Calculated properties

Calculations on PbRbI2Br (space group P4/mmm) (at 1.5 GPa) with HSE06@PBE yield a calculated lowest direct bandgap of 1.579 eV.

With PBEsol, we obtain for Ti2WHfO8 (space group Pmm2) (under biaxial strain of +0.75% in the (001) plane) a maximum distance from Ti to its first-shell neighbors of 2.040 Å and an out-of-plane strain ε⊥ for the (001) orientation of -1.258 %.

With PBEsol, we obtain for Al2YLaO6 (space group I-42m) (under biaxial strain of +3% in the (001) plane) a calculated lowest direct bandgap of 3.757 eV.

Calculations on tetragonal Ru2Sr3O7 (-1.5% [110] uniaxial strain) with PBEsol (remark: doubtful) yield a magnetic moment per atom of 0.15 μB/atom.

Calculations on AlInScN3 (space group P-3m1) with PET-OMAD-S (machine-learned potential) yield a formation energy per atom of -1.02 eV/atom.

Calculations on ZnSiO3 (space group Ibam) (-1% uniaxial strain along [010]) with PBEsol yield an electron band mass of 0.46 m_e.

With PBE, we obtain for CoTmAs (space group P63/mmc) a cell parameter a of 4.017 Å and a c-axis lattice parameter of 15.18 Å.

Calculations on SnSi4C5 (space group I-4) with PET-MAD-S 1.6 (machine-learned potential) (remark: without LO-TO splitting) yield a top zone-centre optical mode of 810 cm-1.

With r²SCAN, we obtain for Ca2ZrNbO6 (space group I4/m) a formation energy per atom of -3.25 eV/atom.

With PET-OMAD-S (machine-learned potential), we obtain for NiCu4 (space group C2/m) (+3% biaxial strain in the (001) plane) an E(ε) − E(0) of 9.384 meV atom⁻¹ and an average in-plane stress (tensile positive) of 4.086 GPa.

With PBE, we obtain for zinc blende CdSe (+1% axial strain along [110] at fixed cross-section) an E(ε) − E(0) of 0.640 meV atom⁻¹ and a σ (uniaxial, tension positive) of 0.680 GPa.

Calculations on Mo2Ta2S5Se3 (space group Pm) (+3% [100]/[010] shear strain) with PBE+D3(BJ) yield an E(ε) − E(0) of 3.833 meV atom⁻¹ and a shearing stress of 2.156 GPa.

Calculations on GeSi2N4 (space group Pm) (-3% [100] uniaxial strain) with GFN1-xTB (tight binding) yield an electron band mass of 0.88 m_e.

Calculations on Y2GaN3 (space group P3m1) with AM05 (remark: doubtful: it includes the strain energy of another functional's geometry) yield a formation energy per atom of -1.24 eV/atom.

With PBE+SOC, we obtain for ZnSiSb2 (space group P4/mmm) a mean Fermi velocity ⟨vF⟩ of 10.03 10⁵ m/s.

Calculations on K4PbI6 (space group Pbam) (on the lattice of Tl4PbI6) with HSE03 yield a calculated band gap of 3.60 eV.

Calculations on NaCl-type BiSc with PBE yield an average DOS within approximately ±0.2 eV of the Fermi level of 0.199 states/eV per atom and a mean Fermi velocity ⟨vF⟩ of 6.032 10⁵ m/s.

Calculations on K4ZnP2 (space group R-3m) (+3% shear strain between [0001] and [1-100]) with r²SCAN yield an electron band mass of 0.30 m_e.

With PBEsol, we obtain for a sheet of BN (+2.25% biaxial strain in its plane) (remark: without LO-TO splitting) a top zone-centre optical mode of 1239 cm-1.

Calculations on VWO4 (space group Cmmm) with PBE yield a formation energy per atom of -2.12 eV/atom.

With PBE, we obtain for Ge2N2O (space group Imm2) (remark: doubtful: it includes the strain energy of another functional's geometry) a formation energy per atom of -0.45 eV/atom.

With PBE, we obtain for Rb3BrI2 (space group P-3m1) a mean atomic volume of 49.3 Å3/atom.

Calculations on a sheet of ZrSSe with r²SCAN yield a hole effective mass mh* harmonically averaged over directions of 0.234 m_e.

With r²SCAN, we obtain for ZrHf2O6 (space group Immm) (remark: doubtful: it includes the strain energy of another functional's geometry) a formation energy per atom of -3.72 eV/atom.

With PBE, we obtain for Al2Ga2N3Sb (space group P3m1) an average DOS within approximately ±0.2 eV of the Fermi level of 0.145 states/eV per atom.

With PET-OMat-S (machine-learned potential), we obtain for ZrHf4N5 (space group R-3m) a minimum optical phonon frequency ω_min at the Γ point (imaginary modes negative) of 76.26 cm-1.

Calculations on Li2TaSbO6 (space group R-3) with HSE06@PBE yield a calculated band gap of 4.73 eV.

With LDA, we obtain for 1T-SnS2 (under biaxial strain of -0.5% in the (0001) plane) (remark: without LO-TO splitting) a top zone-centre optical mode of 341 cm-1. Measurements on unstrained SnS2 (P-3m1) find a highest zone-centre phonon of 339 cm⁻¹ (single crystal, room-temperature far-infrared reflectivity).

Calculations on Al7P2As5 (space group R3m) with PBE yield a C13 of 35.51 GPa, a C33 of 143.4 GPa, a C44 of 36.91 GPa, a Poisson's ratio (Voigt–Reuss–Hill average) of 0.255, an estimated Vickers hardness (empirical correlation) of 6.310 GPa and a longitudinal sound speed in the polycrystalline material of 6.243 km/s.

Calculations on Cu3AgO8 (space group Amm2) with PBE+D3 yield a calculated band gap of 0.00 eV.

With PBE, we obtain for Mo2TiHfCN3 (space group P3m1) (+1.2% [1-100] uniaxial strain) an average DOS within approximately ±0.2 eV of the Fermi level of 0.688 states/eV per atom, an E(ε) − E(0) of 1.450 meV atom⁻¹ and a σ (uniaxial, tension positive) of 3.663 GPa.

Calculations on Hf4Zn3SnO12 (space group Im-3) with HSE06@PBE yield a calculated lowest direct bandgap of 4.877 eV.